First-principles data

Calculations on Pb2ZrTiO6 [Pmm2, no. 25] (+1.5% isotropic strain within the (010) plane) with PBEsol yield a lattice parameter a of 4.072 Å, a lattice parameter b of 7.860 Å, a c-axis lattice parameter of 4.328 Å, a density of 7.786 g/cm3, an average nearest-neighbour interatomic distance of 2.035 Å and a shortest Zr–neighbor distance in the first coordination shell of 1.967 Å.

Calculations on BaFe2Al9 [P6/mmm] (-1.5% biaxial strain in the (0001) plane) with PBE yield a lattice parameter a of 7.884 Å, a c-axis lattice parameter of 3.985 Å, a density of 3.807 g/cm3, an average nearest-neighbour interatomic distance of 2.524 Å, a shortest Fe–neighbor distance in the first coordination shell of 2.276 Å and a longest Fe–neighbour distance in the first coordination sphere of 2.557 Å. Experiment gives unstrained BaFe2Al9 (P6/mmm) a density of 3.64 g/cm³ (single crystal, measured density). Experiment gives unstrained BaFe2Al9 (P6/mmm) a = 8.013, c = 3.934 Å (single crystal, 295 K, single-crystal XRD).

With rVV10, we obtain for TiPBr [P-6m2, no. 187] (+0.75% isotropic strain within the (0001) plane) a lattice parameter a of 3.712 Å, a c-axis lattice parameter of 11.95 Å, a density of 3.698 g/cm3, an average nearest-neighbour interatomic distance of 2.536 Å, a shortest Br–neighbor distance in the first coordination shell of 2.708 Å and a longest Br–neighbour distance in the first coordination sphere of 2.708 Å.

With PBEsol, we obtain for CsScCl4 [P42/nmc] (+1% biaxial strain in the (001) plane) a lattice parameter a of 7.211 Å, a c-axis lattice parameter of 8.757 Å, a density of 2.332 g/cm3, an average nearest-neighbour interatomic distance of 2.524 Å, a shortest Cl–neighbor distance in the first coordination shell of 2.323 Å and a longest Cl–neighbour distance in the first coordination sphere of 2.323 Å.

With PBEsol, we obtain for ordered NiGe0.5Si0.5 [Pmc21, no. 26] (uniaxial [100] strain of -3%) a lattice parameter a of 3.286 Å, a lattice parameter b of 5.724 Å, a c-axis lattice parameter of 5.283 Å, a density of 7.291 g/cm3, an average nearest-neighbour interatomic distance of 2.293 Å and a shortest Ge–neighbor distance in the first coordination shell of 2.317 Å.

Calculations on Cs2CuInI6 [Fm-3m, no. 225] (at 4 GPa) with PBE yield a lattice parameter a of 11.24 Å, a density of 5.633 g/cm3, an average nearest-neighbour interatomic distance of 2.990 Å, a shortest Cu–neighbor distance in the first coordination shell of 2.721 Å, a longest Cu–neighbour distance in the first coordination sphere of 2.721 Å and a relative volume variation of -13.12 %.

With PBE, we obtain for A15 Mo3Ga a lattice parameter a of 4.963 Å, a density of 9.713 g/cm3, an average nearest-neighbour interatomic distance of 2.555 Å, a shortest Ga–neighbor distance in the first coordination shell of 2.774 Å and a longest Ga–neighbour distance in the first coordination sphere of 2.774 Å. When it is measured, a = 4.943 Å (β-W type).

Calculations on Mn2FeNi3 [Pmmm, no. 47] (uniaxial [100] strain of -2%) with PBEsol yield a lattice parameter a of 2.383 Å, a lattice parameter b of 3.603 Å, a c-axis lattice parameter of 7.290 Å, a density of 9.067 g/cm3, an average nearest-neighbour interatomic distance of 2.383 Å and a shortest Fe–neighbor distance in the first coordination shell of 2.383 Å.

With PBE, we obtain for ordered Hf0.8Zr0.2C [R-3m, no. 166] (+2% isotropic strain within the (0001) plane) a lattice parameter a of 3.361 Å, a c-axis lattice parameter of 39.92 Å, a density of 11.04 g/cm3, an average nearest-neighbour interatomic distance of 2.350 Å, a shortest C–neighbor distance in the first coordination shell of 2.346 Å and a longest C–neighbour distance in the first coordination sphere of 2.369 Å.

Calculations on CoCu2Al3 [P4/mmm, no. 123] with PBEsol yield a lattice parameter a of 2.907 Å, a c-axis lattice parameter of 8.756 Å, a density of 5.990 g/cm3 and an average nearest-neighbour interatomic distance of 2.505 Å.

Calculations on LiCo2BiO4 [P4/nmm, no. 129] with PBE+U yield a lattice parameter a of 6.965 Å and a c-axis lattice parameter of 4.436 Å.

With r²SCAN, we obtain for TiSn3S8 [R-3m, no. 166] a lattice parameter a of 7.371 Å, a c-axis lattice parameter of 17.49 Å, a density of 3.998 g/cm3, an average nearest-neighbour interatomic distance of 2.511 Å, a shortest Sn–neighbor distance in the first coordination shell of 2.570 Å and a longest Sn–neighbour distance in the first coordination sphere of 2.571 Å.

With PBEsol, we obtain for rutile-type CuF2 [P42/mnm, no. 136] (-2.4% isotropic strain within the (001) plane) a lattice parameter a of 4.549 Å, a c-axis lattice parameter of 3.183 Å, a density of 5.121 g/cm3, an average nearest-neighbour interatomic distance of 1.948 Å, a shortest F–neighbor distance in the first coordination shell of 1.948 Å and a longest F–neighbour distance in the first coordination sphere of 2.035 Å. In experiments on unstrained CuF2 (P21/c), the density is 4.85 g/cm³.

Calculations on Y2InN3 [P-3m1, no. 164] with LDA yield a lattice parameter a of 3.380 Å, a c-axis lattice parameter of 16.28 Å, a density of 6.901 g/cm3, an average nearest-neighbour interatomic distance of 2.371 Å, a shortest Y–neighbor distance in the first coordination shell of 2.357 Å and a longest Y–neighbour distance in the first coordination sphere of 2.405 Å.

Calculations on HfWTi2O8 [Pm, no. 6] with r²SCAN yield a lattice parameter a of 4.721 Å, a lattice parameter b of 3.016 Å, a c-axis lattice parameter of 9.440 Å, a density of 7.241 g/cm3, an average nearest-neighbour interatomic distance of 1.967 Å and a β angle of the conventional unit cell of 90.66 degrees.

With PBE, we obtain for HfMoWTiO8 [Pmmm, no. 47] (+1% isotropic strain within the (100) plane) a lattice parameter a of 2.983 Å, a lattice parameter b of 6.817 Å, a c-axis lattice parameter of 6.985 Å, a density of 7.414 g/cm3, an average nearest-neighbour interatomic distance of 2.023 Å and a shortest Mo–neighbor distance in the first coordination shell of 2.059 Å.

Calculations on CoAgNi [P3m1] with PBEsol (remark: doubtful) yield a lattice parameter a of 2.625 Å, a c-axis lattice parameter of 6.376 Å, a density of 9.841 g/cm3, an average nearest-neighbour interatomic distance of 2.466 Å, a shortest Ag–neighbor distance in the first coordination shell of 2.625 Å and a longest Ag–neighbour distance in the first coordination sphere of 2.738 Å.

With PBE+D3(BJ), we obtain for ZrTe2 [P-3m1] (+1% biaxial strain in the (0001) plane) a lattice parameter a of 3.916 Å, a c-axis lattice parameter of 6.509 Å, a density of 6.656 g/cm3, an average nearest-neighbour interatomic distance of 2.894 Å, a shortest Zr–neighbor distance in the first coordination shell of 2.894 Å and a longest Zr–neighbour distance in the first coordination sphere of 2.894 Å. Measurements on unstrained ZrTe2 (P-3m1) find a density of 6.38 g/cm³. Measurements on unstrained ZrTe2 (octahedral, P-3m1) find a = 3.95, c = 6.63 Å (metal-rich sample).

Calculations on ordered K0.75Na0.25Au2 [P3m1, no. 156] with PBE yield a lattice parameter a of 5.745 Å, a c-axis lattice parameter of 9.735 Å, a density of 10.24 g/cm3 and an average nearest-neighbour interatomic distance of 3.039 Å.

With PBE+D3(BJ), we obtain for AsF5 [I4/m, no. 87] (remark: doubtful) a lattice parameter a of 6.533 Å.

With PBE+D3(BJ), we obtain for Bi2Si3O9 [P63/m, no. 176] a lattice parameter a of 6.835 Å, a c-axis lattice parameter of 9.594 Å, a density of 5.529 g/cm3 and an average nearest-neighbour interatomic distance of 1.708 Å.

With r²SCAN, we obtain for GaAl3N4 [P-4m2] (-1.2% biaxial strain in the (110) plane) a lattice parameter a of 3.116 Å, a c-axis lattice parameter of 8.682 Å, a density of 4.074 g/cm3, an average nearest-neighbour interatomic distance of 1.891 Å, a shortest Al–neighbor distance in the first coordination shell of 1.880 Å and a longest Al–neighbour distance in the first coordination sphere of 1.889 Å.

Calculations on Mg3Zn2CdS3Se3 [P31m] (-1.2% uniaxial strain along [0001]) with PBEsol yield a lattice parameter a of 7.055 Å, a c-axis lattice parameter of 6.477 Å, a density of 3.861 g/cm3, an average nearest-neighbour interatomic distance of 2.407 Å, a shortest Se–neighbor distance in the first coordination shell of 2.437 Å and a longest Se–neighbour distance in the first coordination sphere of 2.621 Å.

Calculations on Cs2MnNiI6 [P-3m1, no. 164] (uniaxial [1-100] strain of -3.6%) with PBE yield a lattice parameter a of 8.093 Å, a c-axis lattice parameter of 6.902 Å, a density of 4.719 g/cm3, an average nearest-neighbour interatomic distance of 3.044 Å, a shortest Mn–neighbor distance in the first coordination shell of 2.863 Å and a longest Mn–neighbour distance in the first coordination sphere of 2.887 Å.